DFT results

compound, symmetry, case, method, remark, result, experiment
orthorhombic Ag2 S2 Sn1 Te1, Cmc2_1, -, evGW@r2SCAN, -, calculated band gap 0.9 eV, -
monoclinic Al1 Bi1 Ga1 P1, Cc, -, mBEEF, doubtful: it includes the strain energy of another functional's geometry, energy of mixing from Al2PBi and Ga2PBi in the I-42d structure 4.268 meV/atom, -
tetragonal Al2 Mg1 Te4, P-42m, in the MgGa2Te4 lattice, HSE06, -, calculated band gap 2.3 eV, -
tetragonal Pb7 Se8 Sn1, P4/mmm, -, HSE06, -, calculated band gap 0.3 eV, -
Ba2PdH4, I4/mmm, -, r²SCAN, -, density 5.125 g/cm³; mean distance to the nearest neighbour 2.202 Å; lattice constant a 4.089 Å; lattice constant c 14.93 Å; mean distance from the Ba site to its 4 nearest neighbours 2.602 Å, -
cubic Ir1 Mg1 Mn1 Zr1, F-43m, -, HISS, -, bulk modulus 136 GPa, -
cubic Mg1 Ni1 Pt1 Zn1, F-43m, in the MgIrPtZn lattice, LDA, -, net magnetic moment 0.0 μB per atom, -
orthorhombic Al1 As3 Ga3 P1, Pmm2, -, r²SCAN, -, lowest optical phonon at the zone centre (negative if imaginary) 77.28 cm⁻¹; mean lattice thermal conductivity at 300 K 31.42 W/(m K); mean lattice thermal conductivity at 300 K with a single isotope of each element 32.03 W/(m K), -
Sr2Ca2Sb2S, I4/mmm, -, r²SCAN, -, formation energy -1.6 eV per atom, -
hexagonal Ca2 I1 N1, P6_3/mmc, at a pressure of 0.5 GPa, LDA, -, calculated smallest direct gap 2.389 eV, -
rhombohedral perovskite potassium niobate, -, uniaxial [1-100] strain of +0.75%, GGA-PBEsol, "doubtful: the cells may differ in a second way, such as a distortion that only some of them made, so their differences needn't come from the stated change", volume 13 Å³ per atom, unstrained KNbO3 (P4mm): volume 12.98 Å³/atom (diffraction)
tetragonal Ca1 Mg1 Pb1, P4/nmm, at a pressure of 2 GPa, HSE06, without LO-TO splitting, highest zone-center phonon frequency 270 cm⁻¹, -
hexagonal Be1 Cu1 P1, P6_3mc, -, r²SCAN, -, formation energy -0.2 eV per atom, -
orthorhombic Au1 Ta4, Fmmm, under biaxial strain of -2% in the (010) plane, r²SCAN, -, volume 17 Å³ per atom, -
rhombohedral Bi1 Br6 Cs1 In2, R3, -, WC, without LO-TO splitting, highest zone-center phonon frequency 146 cm⁻¹, -
tetragonal Ag2 Ba2 H2 Se1 Te1, P4mm, -, GGA-PBEsol, doubtful, hole mass (harmonic mean over directions) 0.706 m_e, -
orthorhombic Ru3 W1, Pmm2, -, GGA-PBEsol, without LO-TO splitting, highest zone-center phonon frequency 224 cm⁻¹, -
monoclinic Ni1 O6 Zn5, C2/m, -, GGA-PBEsol, -, volume 10 Å³ per atom, -
monoclinic Cd1 Li2 Se2 Sn1 Te2, C2, -, GGA-PBEsol, without LO-TO splitting, highest zone-center phonon frequency 365 cm⁻¹, -
Zr4Ni4AlGaSb2, I-4, -, LDA+U, -, volume 17 Å³ per atom, -
orthorhombic Al1 As1 Ga1 Sb1, Pmm2, -, r²SCAN, -, volume 26 Å³ per atom, -
tetragonal Ag1 Ga1 Mn2 Te4, I-42m, -, r²SCAN, not the ground state, net magnetic moment 1.2 μB per atom, -
rhombohedral B2 Ca1 Hf1 O6, R-3c, -, PBE0+SOC, -, calculated smallest direct gap 7.768 eV, -
hexagonal C2 Ge1 Mo4 Sb1, P-6m2, -, r²SCAN, -, density of states within about 0.2 eV of the Fermi level 0.520 states/eV per atom, -